the Wannier-Mott model (on r²SCAN's masses and permittivity) gives rhombohedral Zn3Al2S6 [R3] (remark: by the Wannier-Mott model) a lowest singlet exciton binding energy based on G0W0 quasiparticle energies of 0.1192 eV.
r2SCAN meta-GGA predicts that orthorhombic CsNa2F3 [Immm] has a shear modulus μ of 18 GPa and an elastic modulus of 46 GPa.
r2SCAN meta-GGA predicts that hexagonal Y10NiAl3 [P63/mmc] has a formation energy per atom of -0.28 eV atom⁻¹.
r²SCANh predicts that triclinic Cr6O11 [P-1] has a largest atom-resolved magnetic moment of 2.20 μ_B and a μ_0M_s of 1.01 T.
r²SCAN+rVV10 gives monoclinic MgSnF4 [C2] an atomic volume of 13.7 Å³ per atom.
r2SCAN meta-GGA gives cubic Nb3In2C [P4132] a shear modulus μ of 97 GPa and an elastic modulus of 247 GPa.
r²SCAN+rVV10 gives the (1 0 2) facet of triclinic As16S17 [P1] an E_surf of 0.18 J/m².
r²SCAN+U gives orthorhombic BaMn2O4 [Pbcm] a shear modulus μ of 52 GPa and an elastic modulus of 130 GPa.
HSE06 hybrid DFT predicts that monoclinic monocalcium aluminate [P21/m] has a calculated minimum direct band gap of 6.89 eV.
r2SCAN meta-GGA predicts that AgGaAl4S8 [P-42m] has a bulk modulus K of 44 GPa.
r²SCAN+rVV10 gives the (331) surface of zinc-blende InAs [F-43m] an E_surf of 0.89 J/m². When InAs (F-43m) is measured, the surface energy is 0.43 J/m² (single crystal, (110) face, indentation).
HSE06 hybrid DFT predicts that spinel nickel germanate has a largest atom-resolved magnetic moment of 1.71 μ_B, a μ_0M_s of 0.00 T and an energetic preference for ferromagnetism over the lowest-lying alternative ordering of -2 meV per magnetic atom. When it is measured, the ordered moment is 2.2 μB (cubic, for Ni, 4.2 K).
r2SCAN meta-GGA gives rhombohedral Ti5Fe4Sb4 [R3m] a crystal density of 7.18 g/cc, a ΔE vs. competing phases of 102 meV/atom, a cohesion energy of 4.32 eV atom⁻¹ and a density of states at the Fermi level of 0.39 per eV per atom.
r2SCAN meta-GGA gives fluorite-type strontium chloride an atomic volume of 28.5 Å³ per atom. Experimentally, SrCl2 (Fm-3m) has a volume of 28.30 Å³/atom (diffraction).
r2SCAN meta-GGA gives Ca2Pd4Ge3 [Cmce] a crystal density of 7.43 g/cc, a ΔE vs. competing phases of 52 meV/atom, a cohesion energy of 4.29 eV atom⁻¹ and a density of states at the Fermi level of 0.42 per eV per atom.
r2SCAN meta-GGA gives Ni2In-type rubidium sulfide [P63/mmc] a bulk modulus K of 20 GPa.